cubic Zr2Zn3Al3 (Im-3m); r2SCAN; volume: 17 Å³ per atom
tetragonal gallium tantalate (I4_1md); r2SCANh; calculated least direct gap: 3.85 eV; density: 8.09 g/cm³; energy above competing phases: 40 meV/atom
cubic EuAu (Pm-3m); PBE; calculated band gap: 0.0 eV
beta-hafnium nitride iodide; r2SCAN+rVV10; density: 8.58 g/cm³; energy above competing phases: 40 meV/atom; cohesive energy: 5.95 eV/atom
triclinic LiMo2O4 (P-1); r2SCAN; calculated band gap: 0.5 eV
monoclinic Eu2SiSe4 (P2_1/m); r2SCAN+rVV10; volume: 26 Å³ per atom
monoclinic ZnVP2O7 (P2_1/c); r2SCAN+U; density: 3.90 g/cm³; energy above competing phases: 14 meV/atom
Co9Ni (R-3m); r2SCAN; formation energy: 0.0 eV per atom
orthorhombic copper chromate (Cmcm); r2SCAN+rVV10; density: 4.36 g/cm³; cohesive energy: 4.68 eV/atom
CaNi2O4 (I41/a); r2SCAN+U; volume: 11 Å³ per atom
triclinic Tl3CdSbO5 (P1); r2SCAN+rVV10; density: 8.17 g/cm³; energy above competing phases: 47 meV/atom; cohesive energy: 3.72 eV/atom
tetragonal Li3GaAs2 (I-42d); r2SCAN; calculated band gap: 1.6 eV
orthorhombic AgBiSCl2 (Cmcm); vdW-DF3-opt2; density: 5.85 g/cm³; energy above competing phases: -33 meV/atom
monoclinic Y2Mo3Si4 (P2_1/c); PBE; magnetic moment: 0.0 μB per atom
rhombohedral ordered Mg0.5Zn0.5TiO3 (R3), compare: mixture; LDA against the same mixture; energy in LDA above the mixture of its competing phases: 0.0 meV per atom
monoclinic Tl4SnS3 (Cc); r2SCAN+rVV10; volume: 27 Å³ per atom; vs experiment: Tl4SnS3 (P4/ncc): volume = 27.26 Å³/atom (diffraction)